DFT results

LiZnPO4 (No. 82) / HSE06 hybrid DFT (remark: without LO-TO splitting) / highest phonon wavenumber at q = 0 (without LO–TO splitting) 1042 cm⁻¹
SrCaPtCu (No. 216) / r2SCAN meta-GGA (remark: without LO-TO splitting) / highest phonon wavenumber at q = 0 (without LO–TO splitting) 181 cm⁻¹
MgZnSe2 (Pmn21) / HSE06 hybrid DFT (remark: without LO-TO splitting) / highest phonon wavenumber at q = 0 (without LO–TO splitting) 275 cm⁻¹
PtS (P42/mmc), -1.5% uniaxial strain along [100], other dimensions held / PBEsol0+SOC (remark: without LO-TO splitting) / highest phonon wavenumber at q = 0 (without LO–TO splitting) 504 cm⁻¹
SiC (P3m1), +3% biaxial strain in the (11-20) plane, other dimensions held / PET-OMAD-S (machine-learned potential) (remark: without LO-TO splitting) / highest phonon wavenumber at q = 0 (without LO–TO splitting) 843 cm⁻¹ [measured: unstrained SiC (3C (zinc blende), F-43m): highest zone-centre phonon 797.5 cm⁻¹ (292 K, FTIR reflectance)]
C4F12P2 (No. 2), at 1.5 GPa / PET-MAD-S 1.6+D3(BJ) (machine-learned potential) (remark: without LO-TO splitting) / highest phonon wavenumber at q = 0 (without LO–TO splitting) 1184 cm⁻¹
ZnTiPt6 (No. 123) / SevenNet-0 (machine-learned potential) (remark: without LO-TO splitting) / highest phonon wavenumber at q = 0 (without LO–TO splitting) 170 cm⁻¹
ZrRhAg2 (No. 139) / r2SCAN meta-GGA (remark: without LO-TO splitting) / highest phonon wavenumber at q = 0 (without LO–TO splitting) 199 cm⁻¹
Y6InAgZn4 (No. 139) / MACE-MPA-0 (machine-learned potential) (remark: without LO-TO splitting) / highest phonon wavenumber at q = 0 (without LO–TO splitting) 144 cm⁻¹
SrTiN2 (No. 129) / DFT (PBEsol) (remark: without LO-TO splitting) / highest phonon wavenumber at q = 0 (without LO–TO splitting) 811 cm⁻¹
Ba4N2FBr (No. 166) / PBEsol0 (remark: without LO-TO splitting) / highest phonon wavenumber at q = 0 (without LO–TO splitting) 441 cm⁻¹
In2TlAl2Sb5 (No. 44), at 3 GPa / r2SCAN meta-GGA (remark: without LO-TO splitting) / highest phonon wavenumber at q = 0 (without LO–TO splitting) 330 cm⁻¹